DFT results

Al<sub>2</sub>Co<sub>2</sub>Si in P-3m1, no. 164, -1% uniaxial strain along [0001]
functional: DFT (r2SCAN)
lattice constant a: 3.869 Å
lattice constant c: 4.857 Å
density: 5.274 g/cm³
mean distance to the nearest neighbour: 2.360 Å
shortest distance from Al to its first shell of neighbours: 2.401 Å
longest distance from Al to its first shell of neighbours: 2.825 Å

Cu<sub>2</sub>RhSc in P4/mmm, no. 123
functional: TPSS
remark: doubtful
mean Fermi velocity: 4.711 10⁵ m/s

ordered Ga<sub>0.4</sub>Al<sub>0.6</sub>P<sub>0.6</sub>As<sub>0.4</sub> in Imm2, no. 44
functional: DFT (r2SCAN)
energy of formation: -0.6 eV/atom

Zn<sub>2</sub>BeTe<sub>3</sub> in P3m1, no. 156, at 0.5 GPa
functional: PET-MAD-S 1.6+D3(BJ) (machine-learned potential)
remark: without LO-TO splitting
top optical phonon: 467 cm-1

ordered In<sub>0.5</sub>Al<sub>0.5</sub>P in R3m, no. 160, +2% biaxial strain in the (11-20) plane
functional: DFT (PBEsol)
remark: without LO-TO splitting
top optical phonon: 420 cm-1

GaSn<sub>2</sub>O in R3m, no. 160
functional: hybrid DFT (HSE06)
calculated band gap: 0.0 eV

Co<sub>3</sub>TaTi<sub>4</sub> in P4/mmm, no. 123, +1.6% uniaxial strain along [110]
functional: WC
volume: 14 Å³/atom

SrCa4CdTe6 in C2/m
functional: rev-vdW-DF2
energy of formation: -1.5 eV/atom

PtNb in P4/nmm, no. 129, on the lattice of WPt
functional: hybrid DFT (HSE06)
density of states within about 0.2 eV of the Fermi level: 0.447 states/eV per atom
mean Fermi velocity: 6.423 10⁵ m/s

Hg<sub>2</sub>Cd<sub>3</sub>MgTe<sub>6</sub> in P3m1, no. 156, +1.2% uniaxial strain along [1-100]
functional: DFT (r2SCAN)
lattice constant a: 4.663 Å
lattice constant c: 22.67 Å
density: 5.997 g/cm³
mean distance to the nearest neighbour: 2.834 Å
shortest distance from Hg to its first shell of neighbours: 2.843 Å
longest distance from Hg to its first shell of neighbours: 2.856 Å

InYSe<sub>2</sub> in R-3m, no. 166
functional: PET-OMAD-S (machine-learned potential)
remark: without LO-TO splitting
top optical phonon: 205 cm-1

Ba4GeS5 in I4, at 2 GPa
functional: DFT (PBEsol)
calculated band gap: 1.8 eV

chalcopyrite MgSiN<sub>2</sub>, at 20 GPa
functional: PET-MAD-S 1.6+D3(BJ) (machine-learned potential)
lowest optical phonon at the zone centre (negative if imaginary): 316.9 cm⁻¹
mean lattice thermal conductivity at 300 K: 67.83 W/(m K)
lattice thermal conductivity across the c axis at 300 K: 70.95 W/(m K)
lattice thermal conductivity along the c axis at 300 K: 61.57 W/(m K)
mean lattice thermal conductivity at 300 K with a single isotope of each element: 71.75 W/(m K)
experiment: MgSiN2 (Pna21) at ambient pressure: thermal conductivity = 23 W/(m K) (polycrystal, 300 K), thermal conductivity = 23 W/(m K) (ceramic, 300 K)

3R-InCuO<sub>2</sub>, +3.6% shear strain between [0001] and [1-100]
functional: WC
energy relative to the unstrained cell: 0.760 meV/atom
shear stress: 0.475 GPa

GaCu<sub>2</sub>BS<sub>4</sub> in I-4, no. 82, +4.5% uniaxial strain along [100]
functional: LC-ωPBE
volume: 16 Å³/atom

Rb2CdF2Cl2 in I4/mmm
functional: DFT (PBEsol)
energy of formation: -2.1 eV/atom